{"compound": "ordered HgS0.8Se0.2", "space_group": "Imm2", "method": "Stillinger-Weber (force field)", "compression modulus [GPa]": 65}
{"compound": "Ta2PtCu", "space_group": "P4/mmm", "method": "LDA", "calculated bandgap [eV]": 0.00}
{"compound": "SbNbO4", "space_group": "P21/c", "method": "HSE06@PBE", "calculated bandgap [eV]": 3.45, "lab value": "SbNbO4 (Pna21): band gap 3.1 eV (powder, diffuse reflectance)"}
{"compound": "ordered Mg0.75Zn0.25O", "space_group": "Pm-3m", "system": "+1.6% biaxial strain in the (001) plane", "method": "PBE", "V/N [Å³ per atom]": 9.9}
{"compound": "ordered Sn0.75Si0.25O2", "space_group": "C2", "system": "on the lattice of SiGe3O8", "method": "PBEsol", "average distance from each atom to its closest neighbor [Å]": 1.821, "⟨dNN⟩ (Sn site, 4-fold coordination) [Å]": 1.955}
{"compound": "SrHg2SnO5", "space_group": "P3m1", "method": "PBE+D3(BJ)", "V/N [Å³ per atom]": 14.1}
{"compound": "WMoIr2O8", "space_group": "Pmmm", "method": "MACE-MPA-0 (machine-learned potential)", "remark": "doubtful: it relaxed to a cell whose proportions differ from the given one's by over 8%", "lowest Γ-point phonon frequency excluding acoustic modes (imaginary reported as negative) [1/cm]": 67.65}
{"compound": "NiCuAl", "space_group": "I4mm", "system": "-2% biaxial strain in the (100) plane", "method": "PBEsol", "c-axis lattice parameter [Å]": 8.109, "ρ [g/cm3]": 7.076, "average distance from each atom to its closest neighbor [Å]": 2.458, "shortest Cu nearest-neighbour distance [Å]": 2.494, "maximum distance from Cu to its first-shell neighbors [Å]": 3.030}
{"compound": "Sr2HfMnO6", "space_group": "P4/mmm", "system": "+2.4% biaxial strain in the (001) plane", "method": "RPBE", "remark": "not the ground state; doubtful", "N(E) within ~0.2 eV of EF [states/eV per atom]": 0.208, "spin polarisation of the electronic states near the Fermi level [%]": 82.56}
{"compound": "ordered Ga0.4Al0.6As", "space_group": "R3m", "method": "PBEsol", "V/N [Å³ per atom]": 22.8}
{"compound": "PbHg4S5", "space_group": "Imm2", "system": "+1% biaxial strain in the (100) plane", "method": "LDA", "V/N [Å³ per atom]": 25.8}
{"compound": "rock salt HfN", "method": "r2SCAN", "N(E) within ~0.2 eV of EF [states/eV per atom]": 0.294}
{"compound": "rock-salt NbC", "space_group": "Fm-3m", "method": "PBE", "V/N [Å³ per atom]": 11.2, "lab value": "volume 11.16 Å³/atom (diffraction)"}
{"compound": "MnCoNi2", "space_group": "Pmmm", "system": "-3.6% uniaxial strain along [100]", "method": "revPBE", "magnetic moment [μ_B/atom]": 0.00}
{"compound": "delta′-NbN", "space_group": "P63/mmc", "method": "PBE", "N(E) within ~0.2 eV of EF [states/eV per atom]": 0.206, "avg. Fermi velocity vF [10⁵ m/s]": 4.459}
{"compound": "Gd3Ag4Si6", "space_group": "I4/mmm", "method": "PBE+U", "largest atomic spin magnetic moment [μB]": 6.910}
{"compound": "InPt", "space_group": "Pm-3m", "system": "on the lattice of InRh", "method": "PBE", "N(E) within ~0.2 eV of EF [states/eV per atom]": 0.327, "avg. Fermi velocity vF [10⁵ m/s]": 10.69}
{"compound": "rhombohedral Sb", "space_group": "R-3m", "system": "+1.5% uniaxial strain along [11-20]", "method": "PBE", "remark": "without LO-TO splitting", "highest optical phonon frequency at Γ [1/cm]": 143, "lab value": "unstrained Sb (rhombohedral beta-phase (grey arsenic type), R-3m): highest zone-centre phonon 149.2 cm⁻¹ (Raman spectroscopy)"}
{"compound": "HgBr", "space_group": "I4/mmm", "system": "+1.6% uniaxial strain along [100], other dimensions held", "method": "optB88-vdW", "calculated bandgap [eV]": 1.85}
{"compound": "CdZn3O4", "space_group": "Cm", "system": "+2% uniaxial strain along [100], other dimensions held", "method": "PBE", "remark": "doubtful: the gap is so narrow that the bands may be inverted", "conduction-band effective mass [m0]": 0.07}
{"compound": "SrAg2ZrSn2", "space_group": "R3m", "system": "-1.6% biaxial strain in the (0001) plane", "method": "PBEsol", "strain along the (0001) plane normal [%]": 1.845}
{"compound": "rock-salt TiN", "space_group": "Fm-3m", "method": "LDA", "compression modulus [GPa]": 326, "lab value": "bulk modulus 292 GPa"}
{"compound": "YSc2BN4", "space_group": "Cm", "system": "at 6 GPa", "method": "PBEsol", "conduction-band effective mass [m0]": 0.73}
{"compound": "TaNbO5", "space_group": "Pm", "system": "+1% uniaxial strain along [100]", "method": "HSE06@PBE", "calculated lowest direct bandgap [eV]": 4.373}
{"compound": "RhO2", "space_group": "P4_2/mnm", "method": "PBE", "V/N [Å³ per atom]": 10.7}
{"compound": "Fe3SSe2", "space_group": "P4/nmm", "system": "-1.6% biaxial strain in the (001) plane", "method": "rev-vdW-DF2", "strain along the (001) plane normal [%]": 1.777}
{"compound": "BaRuO2S", "space_group": "P4/mmm", "method": "PBE", "remark": "doubtful", "largest atomic spin magnetic moment [μB]": 1.400}
{"compound": "BiSbSe3", "space_group": "R3m", "method": "PBE+D3", "isotropic shear modulus μ (Hill approximation) [GPa]": 21.38, "Hill-averaged Young's modulus [GPa]": 52.19, "second-order elastic constant C11 [GPa]": 86.68, "second-order elastic constant C12 [GPa]": 22.43, "second-order elastic constant C13 [GPa]": 18.00, "second-order elastic constant C33 [GPa]": 29.53}
{"compound": "B2NP", "space_group": "P-6m2", "method": "rev-vdW-DF2", "lattice parameter along the a axis [Å]": 2.921, "c-axis lattice parameter [Å]": 6.595, "ρ [g/cm3]": 2.269, "average distance from each atom to its closest neighbor [Å]": 1.687}
{"compound": "Cu2ScGaO4", "space_group": "P-3m1", "method": "LDA", "conduction-band effective mass [m0]": 0.46}
{"compound": "ordered In0.5Ga0.5Bi", "space_group": "P3m1", "method": "PBEsol", "formation energy from the elements [eV/atom]": 0.09}
{"compound": "CeAlSn", "space_group": "I4_1md", "method": "PBEsol", "lattice parameter along the a axis [Å]": 4.352, "c-axis lattice parameter [Å]": 15.76, "ρ [g/cm3]": 6.362, "average distance from each atom to its closest neighbor [Å]": 2.823, "shortest Ce nearest-neighbour distance [Å]": 3.335, "maximum distance from Ce to its first-shell neighbors [Å]": 3.431}